Simulation summary

K2PtCl6-type rubidium hexachlorotellurate(111) surface, 12.2 Å slab by HSE06@PBE → calculated E$_g$ (direct) 3.560 eV
potassium chloride (KCl), (110)-oriented slab, around 9 angstroms thick, outermost potassium swapped out for cesium by PBE → calculated E$_g$ (direct) 3.998 eV
SnBiSbTe$_4$ (space group R3m, No. 160) by LDA (remark: doubtful: the gap is so narrow that the bands may be crossed or inverted) → calculated E$_g$ (direct) 0.115 eV
Ruddlesden-Popper barium orthostannate(001) surface (space group I4/mmm, No. 139), 13.3 Å slab by HSE06@PBE → calculated E$_g$ (direct) 4.022 eV
germanium monosulfide (GeS) (space group R3m, No. 160), (11$\bar{2}$0) surface plane, 5.6 Å slab by PBEsol → calculated E$_g$ (direct) 0.706 eV [measured: bulk GeS (Pnma): smallest direct gap = 1.7 eV (single crystal, 20 K, photoreflectance)]
diamond-cubic Ge (space group Fd-3m), (001) surface, 8.5 Å film, hydrogen-capped by PBEsol → calculated E$_g$ (direct) 1.195 eV
Mg$_2$ZnO$_3$(010) surface (space group C2/m, No. 12), 9.1 Å slab by PBE+D3(BJ) → calculated E$_g$ (direct) 1.442 eV
ordered Ge$_{0.25}$Si$_{0.75}$O$_2$ (space group Cmmm, No. 65) by HSE06@PBE → calculated E$_g$ (direct) 5.553 eV
ScAlSe3 (space group P3m1), freestanding sheet, thickness 1 layer by HSEsol → calculated E$_g$ (direct) 1.840 eV
β-GaS (space group P63/mmc), sheet, 4 layers by PBEsol+D3 → calculated E$_g$ (direct) 1.844 eV [measured: bulk GaS (P63/mmc): smallest direct gap = 2.8 eV (298 K, approximate one-photon absorption edge)]
indium nitride (InN), (11$\bar{2}$0)-oriented slab, thickness t ≈ 7 Å by PBE → calculated E$_g$ (direct) 0.626 eV
CuPt-ordered Ga$_{0.5}$In$_{0.5}$As(11$\bar{2}$0) surface (space group R3m, No. 160), 8.3 Å slab by LDA → calculated E$_g$ (direct) 0.925 eV [measured: bulk Ga0.5In0.5As (alloy, F-43m): band gap = 0.75 eV]
InGaAsP(11$\bar{2}$0) surface (space group P3m1, No. 156), 4.1 Å slab by PBE0@PBE → calculated E$_g$ (direct) 3.284 eV
Ba$_2$HfO$_4$(001) surface (space group I4/mmm, No. 139), 13.5 Å slab by PBEsol → calculated E$_g$ (direct) 3.094 eV
orthorhombic germanium selenide, isolated sheet, thickness of 4 layers by optB86b-vdW → calculated E$_g$ (direct) 0.876 eV [measured: GeSe (Pnma): smallest direct gap = 1.52 eV (nanostructure, 4 layers, diffuse reflectance)]
beta-Ge3N4 (space group P63/m), (0001) surface, 6.2 Å film by PBE0@PBE → calculated E$_g$ (direct) 2.843 eV
ordered Zr$_{0.5}$Ti$_{0.5}$S$_2$(010) surface (space group P2$_1$/m, No. 11), 3.7 Å slab by HSE06 → calculated E$_g$ (direct) 2.441 eV
ScInAl$_2$N$_4$(11$\bar{2}$0) surface (space group P3m1, No. 156), 8.3 Å slab by B3LYP → calculated E$_g$ (direct) 2.836 eV
zinc-blende boron arsenide(110) surface, 15.3 Å slab by LDA → calculated E$_g$ (direct) 1.393 eV [measured: bulk BAs (zinc blende, F-43m): smallest direct gap = 4.12 eV (300 K, spectroscopic ellipsometry)]
In3TeSeS (space group Cm), freestanding sheet, 3-layer-thick film by r2SCAN+D3(BJ)-ATM → calculated E$_g$ (direct) 1.147 eV
boron phosphide (BP), (110)-oriented slab, around 10 angstroms thick, outermost phosphorus swapped out for arsenic by HSE06@PBE → calculated E$_g$ (direct) 2.457 eV
MoSeTe (space group P3m1, No. 156), isolated sheet, thickness of 2 layers by HSE06@PBE → calculated E$_g$ (direct) 1.855 eV
Zn$_3$S$_2$Se (space group Imm2, No. 44) by HSE06@PBE → calculated E$_g$ (direct) 3.133 eV
WSeTe (space group P6$_3$mc, No. 186), isolated sheet, thickness of 3 layers by r2SCAN+rVV10 (remark: doubtful: the gap is so narrow that the bands may be crossed or inverted) → calculated E$_g$ (direct) 0.069 eV
PtSeTe(11$\bar{2}$0) surface (space group P3m1, No. 156), 3.9 Å slab by PBEsol (remark: doubtful) → calculated E$_g$ (direct) 0.834 eV
YScInN$_3$(110) surface (space group I4mm, No. 107), 7.1 Å slab by PBE → calculated E$_g$ (direct) 0.724 eV
Cu$_4$OSe(110) surface (space group P$\bar{4}$3m, No. 215), 6.6 Å slab by PBE → calculated E$_g$ (direct) 0.945 eV
zinc silicate (Zn$_2$SiO$_4$) (space group Pbam, No. 55), (010) surface plane, 9.4 Å slab by r²SCAN → calculated E$_g$ (direct) 2.628 eV [measured: bulk Zn2SiO4 (willemite, R-3): band gap = 5.4 eV]
ordered W$_{0.5}$Mo$_{0.5}$Te$_2$ (space group Cm, No. 8), isolated sheet, thickness of 2 layers by HSE06 → calculated E$_g$ (direct) 1.416 eV
2H-SnS2 (space group P-3m1), sheet, 4 layers by optB86b-vdW → calculated E$_g$ (direct) 1.627 eV [measured: bulk SnS2 (CdI2 type (C6), P-3m1): smallest direct gap = 2.88 eV (direct transition, optical absorption)]
chalcopyrite copper gallium diselenide by LDA → calculated E$_g$ (direct) 0.249 eV [measured: band gap = 1.68 eV (bulk)]
GaAl4PAs4 (space group R3m), (11-20) surface, 6.0 Å film by PBEsol0 → calculated E$_g$ (direct) 1.626 eV